1. Ag6InAl (space group No. 123), Ag-site Cd (Cd_Ag) (next to 8 Ag, 2 Al and 2 In), site fraction 1/24: r2SCAN+SOC D(E) averaged from about 0.4 eV below to about 0.4 eV above EF 0.278 states/eV per atom
2. CoPt5 (space group Amm2), neutral O interstitial, 36-atom cell: r2SCAN (remark: doubtful) total spin moment ms of the cell 19.96 μB
3. BaMnP (100) (space group No. 129), 3.8 Å slab: PBEsol net magnetic moment μ 0.80 μB per atom
4. Ta3Ag2 (110) (space group No. 139), 7.1 Å slab: HISS theoretical energy gap 0.00 eV
5. Sr2Pd4P3Sb (space group No. 115), Sb-site Cd (Cd_Sb), site fraction 1/4: r2SCAN+SOC D(E) averaged from about 0.4 eV below to about 0.4 eV above EF 0.479 states/eV per atom
6. ThIrBi, (110) film, about 7 Å thick, with La for the outermost Th: HSEsol theoretical energy gap 0.00 eV
7. Pd3In (0001) (space group No. 194), 20.4 Å slab: r2SCAN+rVV10 D(E) averaged from about 0.2 eV below to about 0.2 eV above EF 0.710 states/eV per atom
8. La5P4As, (001) film, about 11 Å thick ({110} on the underlying cubic axes), with Sc for the outermost La: PBEsol average nearest-neighbor distance 2.771 Å, thickness between the outermost atoms 8.190 Å, shortest interatomic distance between a substituted site and the remainder of the film 2.590 Å
9. In2AsSb (space group No. 122): r2SCAN bulk modulus B 50 GPa
10. monoclinic InTaO4: r2SCAN cell parameter a 4.842 Å, unit-cell edge length b 5.799 Å, c-axis length 5.168 Å; vs observed: a = 4.832 Å (powder XRD, on the paper's own axes)
11. Au2Cu3Zn3 (space group No. 47), Cu-site Ni (Ni_Cu) (next to 4 Au, 4 Cu and 4 Zn), site fraction 1/12: r2SCAN cell parameter a 3.812 Å, unit-cell edge length b 3.824 Å, c-axis length 7.559 Å, average distance from the dopant site to its 12 nearest neighbors 2.666 Å, atomic volume change ΔΩ/Ω0 -0.354 %
12. Hf2GeSiO8 (space group No. 65), neutral O vacancy (V_O) (next to 1 Ge, 1 Hf and 1 Si), 24-atom supercell, referenced to the pure elements: HSE06 (remark: doubtful: it includes the strain energy of another functional's geometry) E_f 3.92 eV
13. Ba2ThCu2S5 (space group No. 12), neutral S antisite on the Cu site (S_Cu), 30-atom supercell: r2SCAN+D3(BJ) total spin moment ms of the cell 1 μB, highest spin moment of any atom 0.171 μB
14. GaPOS3 (space group No. 1), neutral Ga vacancy (V_Ga), 36-atom supercell, referenced to the pure elements: r2SCAN E_f 4.74 eV
15. BaMgSnAs2 (100) (space group No. 36), 4.5 Å slab: HSE06 (remark: doubtful: it includes the strain energy of another functional's geometry) surface energy σ 0.44 J m⁻²
16. RhNi5In3Sn3 (space group No. 25): HSE06 D(E) averaged from about 0.4 eV below to about 0.4 eV above EF 0.352 states/eV per atom